When V2AgNaO4F4 (P2/c) is calculated with r2SCAN shifted to the HSE06 gap, the n(589 nm) at 36° from the a axis is 2.13, the n (E ∥ b, λ = 589 nm) is 2.24 and the refractive index at 589 nm at 38° to the c axis is 2.39.

When NbS2BrCl (P-1) is calculated with r2SCAN+rVV10 shifted to the HSE06 gap, the index of refraction at 589 nm for light polarized perpendicular to the ab-plane is 2.45, the principal refractive index at 589 nm (9° from b) is 2.58 and the n(589 nm) at 38° from the a axis is 2.76.

When VMg2NaF8 (Cmmm) is calculated with r2SCAN+U shifted to the HSE06 gap, the n_a(589 nm) is 1.44, the n (E ∥ b, λ = 589 nm) is 1.40 and the refractive index for 589 nm light polarised parallel to the c-axis is 1.45.

When ZrGa2I6 (R-3) is calculated with r2SCAN+rVV10 shifted to the HSE06 gap, the n_o(589 nm) is 3.39 and the refractive index for 589 nm light polarised parallel to the c-axis is 2.60.

We ran r2SCAN+rVV10 shifted to the HSE06 gap on C19H18N2 (P-1) and found that its n(589 nm) at 42° from the a axis is 1.63, its refractive index at 589 nm at 29° to the c axis is 1.89 and its principal refractive index at 589 nm (29° from b) is 2.42.

When MgSnMoO6 (P42nm) is calculated with r2SCAN shifted to the HSE06 gap, the n_o(589 nm) is 2.37 and the refractive index for 589 nm light polarised parallel to the c-axis is 2.47.

We ran r2SCAN+rVV10 shifted to the HSE06 gap on YPbLiCl6 (P-31c) and found that its n_o(589 nm) is 1.92 and its refractive index for 589 nm light polarised parallel to the c-axis is 1.91.

When C26H36Cd2N2S6 (P-1) is calculated with r2SCAN+rVV10 shifted to the HSE06 gap, the principal refractive index at 589 nm (48° from b) is 1.75, the n(589 nm) at 24° from the a axis is 1.95 and the refractive index at 589 nm at 17° to the c axis is 2.03.

When ThCrSe3 (Pnma) is calculated with r2SCAN shifted to the HSE06 gap, the n_a(589 nm) is 3.82, the n (E ∥ b, λ = 589 nm) is 3.23 and the refractive index for 589 nm light polarised parallel to the c-axis is 3.76.

When iron(III) borate (FeBO3) (Pnma) is calculated with r2SCAN+U shifted to the HSE06 gap, the n_a(589 nm) is 2.13, the n (E ∥ b, λ = 589 nm) is 2.15 and the refractive index for 589 nm light polarised parallel to the c-axis is 2.11. In the lab, FeBO3 (R-3c) shows a refractive index of 2.101 (single crystal, at 1150 nm, in the basal plane, spectroscopic ellipsometry) and a refractive index of 2.022 (single crystal, at 1150 nm, along c, spectroscopic ellipsometry).

We ran r2SCAN+rVV10 shifted to the HSE06 gap on Rb2BiNpTe4 (P2/m) and found that its refractive index at 589 nm nearly normal to the ab plane is 2.90, its n(589 nm) at 7° from the a axis is 3.23 and its n (E ∥ b, λ = 589 nm) is 3.53.

When PuCdTl2Se4 (P2/m) is calculated with r2SCAN+rVV10 shifted to the HSE06 gap, the n(589 nm) at 18° from the a axis is 2.98, the n (E ∥ b, λ = 589 nm) is 2.99 and the refractive index at 589 nm at 36° to the c axis is 3.23.

We ran r2SCAN+rVV10 shifted to the HSE06 gap on C12H11N3O3 (P-1) and found that its n(589 nm) at 46° from the a axis is 1.60, its refractive index at 589 nm at 33° to the c axis is 1.87 and its principal refractive index at 589 nm (32° from b) is 2.20.

When LiMgInCl6 (P-31c) is calculated with r2SCAN shifted to the HSE06 gap, the n_o(589 nm) is 1.80 and the refractive index for 589 nm light polarised parallel to the c-axis is 1.78.

When ordered Rb0.5Na1.5AuSb (Pm) is calculated with r2SCAN+rVV10 shifted to the HSE06 gap, the n (E ∥ b, λ = 589 nm) is 2.83, the n(589 nm) at 34° from the a axis is 3.17 and the refractive index at 589 nm at 48° to the c axis is 5.41.

We ran r2SCAN shifted to the HSE06 gap on ScVO8Se2 (P21/c) and found that its n (E ∥ b, λ = 589 nm) is 2.02, its refractive index at 589 nm at 8° to the c axis is 2.03 and its refractive index at 589 nm nearly normal to the bc plane is 2.16.